As measured, unstrained LuH2 (Fm-3m) has a highest zone-centre phonon of 1200 cm⁻¹ (powder, Raman spectroscopy). Within PBEsol, fluorite-type LuH2 in Fm-3m (+1.5% biaxial strain in the (001) plane) (remark: without LO-TO splitting) is found to have a highest optical phonon frequency at Γ of 1188 cm^-1.
Within PET-OMAD-S (machine-learned potential), antifluorite Na₂Se (remark: without LO-TO splitting) is found to have a highest optical phonon frequency at Γ of 173 cm^-1.
gamma-TiAl in P4/mmm (at 10 GPa) was studied in MACE-MPA-0 (machine-learned potential) (remark: without LO-TO splitting), where its highest optical phonon frequency at Γ equals 326 cm^-1.
Experimentally, TiO2 (anatase, I41/amd) at ambient pressure has a highest zone-centre phonon of 639 cm⁻¹ (powder, Raman). anatase TiO₂ (1.5 GPa) was studied in LDA (remark: without LO-TO splitting), where its highest optical phonon frequency at Γ equals 654 cm^-1.
YP in Fm-3m was studied in PBEsol (remark: without LO-TO splitting), where its highest optical phonon frequency at Γ equals 256 cm^-1.
Measurements on C (diamond, Fd-3m) at ambient pressure find a highest zone-centre phonon of 1332 cm⁻¹ (single crystal, T2g, Raman). cubic diamond (C) (3 GPa) was studied in PBEsol (remark: without LO-TO splitting), where its highest optical phonon frequency at Γ equals 1315 cm^-1.
Experimentally, PbSe (Fm-3m) has a zone-centre TO phonon of 44 cm⁻¹ (300 K). Within PBE, rock-salt PbSe in Fm-3m (remark: without LO-TO splitting) is found to have a highest optical phonon frequency at Γ of 31 cm^-1.
Cu₂MoRu in #123 was studied in r2SCAN (remark: without LO-TO splitting), where its highest optical phonon frequency at Γ equals 254 cm^-1.
Within r2SCAN, hexagonal WC in P-6m2 (at 7.5 GPa) (remark: without LO-TO splitting) is found to have a highest optical phonon frequency at Γ of 636 cm^-1.
Within PBEsol, Li2AuGe in F-43m (remark: without LO-TO splitting) is found to have a highest optical phonon frequency at Γ of 384 cm^-1.
Within MACE-MPA-0 (machine-learned potential), SrGa₄ in #139 (remark: without LO-TO splitting) is found to have a highest optical phonon frequency at Γ of 208 cm^-1.
As measured, AlN (F-43m) has a highest zone-centre phonon of 646 cm⁻¹ (film, infrared spectroscopic ellipsometry). Within PBEsol, 2H-AlN (6 GPa) (remark: without LO-TO splitting) is found to have a highest optical phonon frequency at Γ of 738 cm^-1.
Within PET-MAD-S 1.6 (machine-learned potential), hexagonal TaB₂ (-2% (112̄0) biaxial strain) (remark: without LO-TO splitting) is found to have a highest optical phonon frequency at Γ of 890 cm^-1.
BAlN2 in R3m was studied in PBEsol (remark: without LO-TO splitting), where its highest optical phonon frequency at Γ equals 1151 cm^-1.
rock-salt InTe (1.5 GPa) was studied in PBEsol (remark: without LO-TO splitting), where its highest optical phonon frequency at Γ equals 98 cm^-1.
Within LDA, L12 YIn₃ (remark: without LO-TO splitting) is found to have a highest optical phonon frequency at Γ of 174 cm^-1.
Ca₃BN₃ in #123 (under biaxial strain of -3.6% in the (001) plane, other dimensions fixed) was studied in SevenNet-l3i5 (machine-learned potential) (remark: without LO-TO splitting), where its highest optical phonon frequency at Γ equals 1759 cm^-1.
Within PBEsol, Al₂GaN₃ in #139 (remark: without LO-TO splitting) is found to have a highest optical phonon frequency at Γ of 708 cm^-1.
Within PBEsol, TiCuAl in #107 (remark: without LO-TO splitting) is found to have a highest optical phonon frequency at Γ of 305 cm^-1.
Experiment gives unstrained CaCN2 (R-3m) a highest zone-centre phonon of 2031 cm⁻¹ (powder, IR absorption). CaCN₂ in #166 (-0.75% (0001) biaxial strain) was studied in WC (remark: without LO-TO splitting), where its highest optical phonon frequency at Γ equals 2064 cm^-1.
In the lab, ZnS (F-43m) shows a highest zone-centre phonon of 276.9 cm⁻¹ (inelastic neutron scattering at room temperature). Within Stillinger-Weber (force field), wurtzite ZnS (remark: without LO-TO splitting) is found to have a highest optical phonon frequency at Γ of 473 cm^-1.
Within PBEsol, WMoSi₄ in #65 (remark: without LO-TO splitting) is found to have a highest optical phonon frequency at Γ of 443 cm^-1.
Experiment gives LiZnP (F-43m) a highest zone-centre phonon of 363 cm⁻¹ (Raman scattering). Within optB88-vdW, LiZnP in F-43m (remark: without LO-TO splitting) is found to have a highest optical phonon frequency at Γ of 354 cm^-1.
In experiments on unstrained BN (F-43m), the highest zone-centre phonon is 1054 cm⁻¹. cubic BN (-3% (001) biaxial strain) was studied in GFN1-xTB (tight binding) (remark: without LO-TO splitting), where its highest optical phonon frequency at Γ equals 1064 cm^-1.
Sc₃BTl in #221 was studied in PBEsol (remark: without LO-TO splitting), where its highest optical phonon frequency at Γ equals 463 cm^-1.
Pb₃CdTe₄ in #166 was studied in PBEsol (remark: without LO-TO splitting), where its highest optical phonon frequency at Γ equals 119 cm^-1.
Within r2SCAN, Nb₃W₃Al₂ in #155 (remark: without LO-TO splitting) is found to have a highest optical phonon frequency at Γ of 322 cm^-1.
When Si (Fd-3m) is measured, the highest zone-centre phonon is 520 cm⁻¹ (Raman scattering). Within PBEsol, c-Si (remark: without LO-TO splitting) is found to have a highest optical phonon frequency at Γ of 508 cm^-1.
As measured, GaN (P63mc) has a highest zone-centre phonon of 692 cm⁻¹ (300 K, inelastic x-ray scattering). wurtzite GaN in #186 was studied in PBEsol (remark: without LO-TO splitting), where its highest optical phonon frequency at Γ equals 678 cm^-1.
Within EAM (force field), W₂Mo in #164 (remark: without LO-TO splitting) is found to have a highest optical phonon frequency at Γ of 244 cm^-1.
Measurements on BeTe (F-43m) find a highest zone-centre phonon of 461 cm⁻¹ (film, Raman scattering). zinc-blende BeTe (6 GPa) was studied in PET-OMAD-S (machine-learned potential) (remark: without LO-TO splitting), where its highest optical phonon frequency at Γ equals 528 cm^-1.
Within PBEsol, Cd2ZnS3 in Imm2 (remark: without LO-TO splitting) is found to have a highest optical phonon frequency at Γ of 316 cm^-1.